{"formula": "Zr2IrPt3Si4", "sg": "P-4m2", "xc": "SG4", "mean atomic volume [Å3/atom]": 16}
{"formula": "YIr2In", "sg": "P63/mmc", "xc": "PET-MAD-S 1.6 (machine-learned potential)", "mean atomic volume [Å3/atom]": 20}
{"formula": "SbSeI", "sg": "Pnma", "experimental value": "volume 31.15 Å³/atom (diffraction)", "xc": "r2SCAN+D3(BJ)", "mean atomic volume [Å3/atom]": 32}
{"formula": "Ag2CrSe2F", "sg": "Pmmn", "case": "moments aligned ferromagnetically", "xc": "DFT (PBEsol)", "mean atomic volume [Å3/atom]": 18}
{"formula": "C4H8I4Sn", "sg": "P-421c", "case": "+1% biaxial strain in the (110) plane", "experimental value": "unstrained C4H8I4Sn (P-421c): volume 19.25 Å³/atom (298 K, diffraction)", "xc": "rVV10", "mean atomic volume [Å3/atom]": 19}
{"formula": "In2Se", "sg": "Fmm2", "case": "at 6 GPa", "xc": "PET-OMat-S (machine-learned potential)", "mean atomic volume [Å3/atom]": 23}
{"formula": "CuIr7", "sg": "Fm-3m", "case": "(001) biaxial strain, ε = -2%", "xc": "DFT (r2SCAN)", "mean atomic volume [Å3/atom]": 14}
{"formula": "MnV5B8", "sg": "C2", "case": "(100) biaxial strain, ε = -1.5%", "xc": "DFT (PBEsol)", "mean atomic volume [Å3/atom]": 8}
{"formula": "VRuCoNi", "sg": "Pmmm", "xc": "DFT (r2SCAN)", "remark": "doubtful", "mean atomic volume [Å3/atom]": 12}
{"formula": "Zr2Zn3Al3", "sg": "Pmmm", "case": "(100) biaxial strain, ε = +1.5%", "xc": "PET-MAD-S 1.6 (machine-learned potential)", "mean atomic volume [Å3/atom]": 17}
{"formula": "AuNiP", "sg": "P4/nmm", "xc": "TM", "mean atomic volume [Å3/atom]": 14}
{"formula": "Mg3TeSe2", "sg": "Immm", "xc": "DFT (r2SCAN)", "mean atomic volume [Å3/atom]": 22}
{"formula": "ScRhSnAl4", "sg": "P4/mmm", "xc": "hybrid DFT (HSE06)", "mean atomic volume [Å3/atom]": 18}
{"formula": "CoNiCuAl2", "sg": "P3m1", "case": "under 12 GPa", "xc": "DFT (r2SCAN)", "mean atomic volume [Å3/atom]": 12}
{"formula": "SrHfN2O8", "sg": "P-3", "xc": "DFT (r2SCAN)", "mean atomic volume [Å3/atom]": 11}
{"formula": "Ta5Mn4Fe", "sg": "P4/mmm", "case": "under 16 GPa", "xc": "DFT (PBEsol)", "mean atomic volume [Å3/atom]": 13}
{"formula": "YFe3Ni2", "sg": "P6/mmm", "xc": "PET-OMat-S (machine-learned potential)", "mean atomic volume [Å3/atom]": 14}
{"formula": "Pd2Pt4Ge3", "sg": "Amm2", "case": "+2% axial strain in the [010] direction", "xc": "DFT (PBEsol)", "mean atomic volume [Å3/atom]": 15}
{"formula": "Sr2WO4", "sg": "I4/mmm", "xc": "DFT (r2SCAN)", "mean atomic volume [Å3/atom]": 14}
{"formula": "AlSnSb", "sg": "P-3m1", "xc": "MACE-MPA-0 (machine-learned potential)", "mean atomic volume [Å3/atom]": 32}
{"formula": "HfRhPb", "sg": "Pnma", "case": "+1.5% axial strain in the [100] direction", "xc": "MACE-MPA-0 (machine-learned potential)", "mean atomic volume [Å3/atom]": 21}
{"formula": "CoPd2Ni5", "sg": "Cmmm", "xc": "EAM (force field)", "mean atomic volume [Å3/atom]": 12}
{"formula": "La2MnPt3As4", "sg": "P-4m2", "case": "spin polarisation off", "xc": "SCAN+rVV10", "mean atomic volume [Å3/atom]": 18}
{"formula": "BaZn2Si", "sg": "P63/mmc", "xc": "DFT (r2SCAN)", "mean atomic volume [Å3/atom]": 24}
{"formula": "thiourea (CH4N2S)", "sg": "Pnma", "case": "under 2 GPa", "experimental value": "CH4N2S (Pnma) at ambient pressure: volume 11.27 Å³/atom (diffraction)", "xc": "r2SCAN+D3(BJ)", "mean atomic volume [Å3/atom]": 9}
{"formula": "r-BN", "sg": "R3m", "case": "at 4.5 GPa", "experimental value": "BN (F-43m) at ambient pressure: volume 5.91 Å³/atom (diffraction)", "xc": "r2SCAN+rVV10", "mean atomic volume [Å3/atom]": 8}
{"formula": "TiCo4Al3", "sg": "I4/mmm", "xc": "DFT (PBEsol)", "mean atomic volume [Å3/atom]": 12}
{"formula": "ordered In0.5Al0.5P0.5As0.5", "sg": "Pmm2", "xc": "DFT (PBEsol)", "mean atomic volume [Å3/atom]": 24}
{"formula": "BaMgIn3", "sg": "I-4m2", "case": "-1.5% axial strain in the [100] direction", "xc": "DFT (r2SCAN)", "mean atomic volume [Å3/atom]": 29}
{"formula": "Hg2Zn3Se4Te", "sg": "R3m", "xc": "hybrid DFT (HSE06)", "mean atomic volume [Å3/atom]": 27}
{"formula": "In5AlP5Sb", "sg": "P3m1", "xc": "GFN1-xTB (tight binding)", "mean atomic volume [Å3/atom]": 27}
{"formula": "Y2In2SeS5", "sg": "Cm", "xc": "r2SCAN+D3(BJ)", "mean atomic volume [Å3/atom]": 26}